Simulation summary

compound  space group  theory  volume per atom [Å³ per atom]  experiment
CrVBr₆  Fdd2  r2SCAN+U  28  -
CsCu2VSe4  Pma2  r²SCAN  30  -
CsRbS  P-62m  r2SCAN+rVV10  36  -
Lu4Bi2O9  C2/m  r²SCAN  14  -
Ca₆LuPt₃  P6₃mc  GGA-PBE  29  -
ErOs₂Si₂  I4/mmm  GGA-PBE  17  volume = 16.31 Å³/atom (diffraction)
Ta₂V₃Co  P6₃/mmc  r²SCAN  14  -
stannite-type Cu₂ZnSiTe₄  -  r2SCAN+rVV10  26  -